When AlNaSi (P4/nmm, No. 129) is calculated with PBE+D3(BJ), the mean atomic volume is 20.0 Å^3/atom. Experimentally, AlNaSi (P4/nmm) has a volume of 21.03 Å³/atom (diffraction).
We ran PW91 on AlCuNi (I4mm, No. 107) and found that its mean atomic volume is 12.2 Å^3/atom.
When Nb (Im-3m) is calculated with DFT (PBEsol), the mean atomic volume is 17.5 Å^3/atom. In experiments on it, the volume is 18.56 Å³/atom (diffraction).
We ran PET-OMat-S (machine-learned potential) on sinoite (disilicon dinitride oxide) and found that its mean atomic volume is 12.2 Å^3/atom. When it is measured, the volume is 11.82 Å³/atom (diffraction).
When InP (indium monophosphide) (+1% strain applied along the [111] axis) is calculated with LAK, the mean atomic volume is 26.8 Å^3/atom. Experiment gives unstrained InP (F-43m) a volume of 25.03 Å³/atom (diffraction).
When Ti3W3Al2 (R32) is calculated with DFT (PBEsol), the mean atomic volume is 15.5 Å^3/atom.
When rock-salt lutetium(III) nitride is calculated with PET-OMAD-S (machine-learned potential), the mean atomic volume is 12.7 Å^3/atom. In the lab, it shows a volume of 13.53 Å³/atom (diffraction).
We ran DFT (PBE) on rock-salt lead monotelluride (Fm$\bar{3}$m, No. 225) and found that its mean atomic volume is 35.2 Å^3/atom. When it is measured, the volume is 29.18 Å³/atom (diffraction).
When rock-salt magnesium monosulfide is calculated with DFT (PBE), the mean atomic volume is 17.8 Å^3/atom. When it is measured, the volume is 17.61 Å³/atom (diffraction).
When CsCl-type OsHf is calculated with r2SCAN meta-GGA, the mean atomic volume is 17.1 Å^3/atom. Experiment gives it a volume of 16.99 Å³/atom (diffraction).
When ScAu2In (Fm-3m) is calculated with PET-OMAD-S (machine-learned potential), the mean atomic volume is 18.6 Å^3/atom. In the lab, it shows a volume of 18.73 Å³/atom (diffraction).
When cubic tripotassium bismuthide is calculated with r2SCAN meta-GGA, the mean atomic volume is 39.8 Å^3/atom. Experimentally, K3Bi (P63/mmc) has a volume of 45.17 Å³/atom (diffraction).